Calculated properties

compound  space group  case  measured  functional  remark  result
β1-PdZn  -  under uniaxial strain of -2% in the [100] direction  unstrained PdZn (P4/mmm): volume = 14.06 Å³/atom (diffraction)  DFT-PBE  -  volume per atom 14.3 Å³ per atom
WP2  C2/m  +2% biaxial strain in the (100) plane, other dimensions held  -  PET-OMat-S (machine-learned potential)  -  strain energy 14.59 meV atom⁻¹; half-trace of the in-plane stress tensor (compression negative) 7.439 GPa
Hg2Nb2O7  Fd-3m  +1% biaxial strain in the (001) plane, other dimensions held  -  MACE-MPA-0 (machine-learned potential)  -  lowest zone-center optical phonon frequency (negative if imaginary) -153.5 cm-1
trigonal Sc<sub>2</sub>AlN<sub>3</sub>  P-3m1  -  -  SevenNet-0 (machine-learned potential)  -  volume per atom 10.5 Å³ per atom
tetragonal TiNbC<sub>2</sub>  P4/mmm  -  -  DFT-PBEsol  -  formation energy per atom -0.81 eV atom⁻¹
Cu2Ga3Al3  P-4m2  at 20 GPa  -  DFT-PBEsol  -  change in cell volume -13.71 %
312 MAX phase Ti<sub>3</sub>C<sub>2</sub>Ge  -  -0.8% equibiaxial strain in (0001)  -  DFT-PBEsol  doubtful: the average over energy may be far from the value at the Fermi level itself, and can even change the other way  near-Fermi-level density of states (DOS, window half-width ≈ 0.4 eV) 0.309 states/eV per atom
monoclinic W<sub>3</sub>MoSe<sub>4</sub>Te<sub>4</sub>  Cm  +0.8% equibiaxial strain in (100)  -  PBE+D3(BJ)  -  calculated lowest direct bandgap 0.847 eV
BiVBr<sub>6</sub>  -  2D sheet, uniaxial ε = +2% along the shortest lattice translation  -  WC  -  largest on-site spin moment 1.857 Bohr magnetons
orthorhombic FeBi<sub>6</sub>Ti<sub>4</sub>O<sub>18</sub>  Fmm2  -  -  PBE+U  -  unit-cell edge length a 5.651 Å; cell length b 48.66 Å; lattice constant c 5.865 Å
trigonal Cd<sub>2</sub>Zn<sub>2</sub>S<sub>3</sub>Te  P3m1  -  -  r2SCAN+D3(BJ)  doubtful: it includes the strain energy of another functional's geometry  formation energy per atom -0.74 eV atom⁻¹
TiO<sub>2</sub>(B)  -  -  band gap = 3.0 eV (TiO2 (B), n-type)  DFT-r2SCAN  -  calculated band gap E<sub>g</sub> 3.33 eV
monoclinic Al<sub>2</sub>Ga<sub>2</sub>P<sub>3</sub>As  Pm  under 1 GPa pressure  -  GFN1-xTB (tight binding)  -  volume per atom 21.7 Å³ per atom
tetragonal Cu<sub>2</sub>Sb  P4/nmm  +0.75% equibiaxial strain in (001)  unstrained Cu2Sb (Cu2Sb type, P4/nmm): a = 3.99, c = 6.09 Å; unstrained Cu2Sb (cuprostibite, P4/nmm): density = 8.42 g/cm³ (calculated from cell, natural mineral, X-ray)  DFT-PBE  -  unit-cell edge length a 4.063 Å; lattice constant c 6.104 Å; ρ 8.203 g/cc; average nearest-neighbor distance ⟨d<sub>NN</sub>⟩ 2.615 Å; shortest bond length from Sb to its first coordination sphere 2.664 Å; longest Sb–X distance (X = first-shell neighbor) 2.881 Å
tetragonal GeO<sub>2</sub>  P4<sub>1</sub>2<sub>1</sub>2  -  GeO2 (P42/mnm): volume = 9.26 Å³/atom (diffraction)  MACE-MPA-0 (machine-learned potential)  -  volume per atom 16.1 Å³ per atom
trigonal PbAlGeH  P3m1  -  -  DFT-PBEsol  -  unit-cell edge length a 4.225 Å; lattice constant c 4.740 Å; ρ 6.975 g/cc; average nearest-neighbor distance ⟨d<sub>NN</sub>⟩ 2.116 Å; shortest bond length from H to its first coordination sphere 1.730 Å; longest H–X distance (X = first-shell neighbor) 1.730 Å